Calculated properties

DFT-PBEsol gives trigonal Cd5HgS6 (space group P3m1, #156) a ΔHf of -0.57 eV atom⁻¹.

DFT (r2SCAN) gives wurtzite AlSb (space group P63mc) a ΔHf of -0.26 eV atom⁻¹. When AlSb (F-43m) is measured, the formation enthalpy is -50.4 kJ/mol (298 K, tabulated standard enthalpy).

DFT-PBEsol gives trigonal PbCdSe2 (space group P3m1, #156) a ΔHf of -0.40 eV atom⁻¹.

DFT-PBEsol gives Sn5Ge7 (space group C2) a ΔHf of 0.11 eV atom⁻¹.